DFT results

| crystal | symmetry | system | theory | remark | result | measured |
|---|---|---|---|---|---|---|
| LiMnAsO | Pmma | - | DFT (r2SCAN) | - | heat of formation -1.34 eV/atom | - |
| PtNi3Si2 | P-6m2 | - | DFT (LDA) | - | density of states N(E) averaged over approximately EF ± 0.2 eV 0.559 states/eV per atom | - |
| RuO2 | P42/mnm | +2.25% shear strain between [100] and [001] | DFT (r2SCAN) | - | calculated VBM–CBM gap 0.00 eV | unstrained RuO2 (P42/mnm): band gap = 0 eV (a metal, no gap) |
| ScSbSe3 | - | sheet, -0.8% biaxial strain in its plane | hybrid DFT (HSE06) | doubtful | E_vac − E_CBM 4.91 eV | - |
| Sc4AgZn2Al | C2 | - | BEEF-vdW | doubtful: it includes the strain energy of another functional's geometry | ΔE relative to the R-3m configuration 0.107 meV per atom | - |
| HgAt | Fm-3m | - | DFT (PBEsol) | - | cell volume per atom 33.8 Å3/atom | - |
| CsKUBr6 | F-43m | - | LDA+U | doubtful | density of states N(E) averaged over approximately EF ± 0.2 eV 0.917 states/eV per atom; spin polarization around the Fermi energy 100 % | - |
| Ba2Ag4InSn3 | P-4m2 | - | DFT (PBEsol) | - | lowest q = 0 optical phonon frequency ν_opt (minus sign if imaginary) 18.85 cm^-1 | - |
| Mo3C2 | Cmcm | on the lattice of Fe3C2 | DFT (LDA) | - | density of states N(E) averaged over approximately EF ± 0.2 eV 0.328 states/eV per atom | - |
| Cu4NiSi2S7 | C2 | at 1.5 GPa | DFT (PBEsol) | - | cell volume per atom 16.7 Å3/atom | Cu4NiSi2S7 (C2) at ambient pressure: volume = 17.69 Å³/atom (diffraction) |
| Sr2Mg2SiGa | P21/m | - | DFT (PBEsol) | - | cell volume per atom 26.1 Å3/atom | - |
| Mo4NiGaS8 | F-43m | on the lattice of Cr4NiGaS8 | DFT (r2SCAN) | - | density of states N(E) averaged over approximately EF ± 0.4 eV 0.457 states/eV per atom; GH 42.61 GPa; E_VRH 115.1 GPa; c11 173.6 GPa; c12 106.3 GPa; c44 49.88 GPa | - |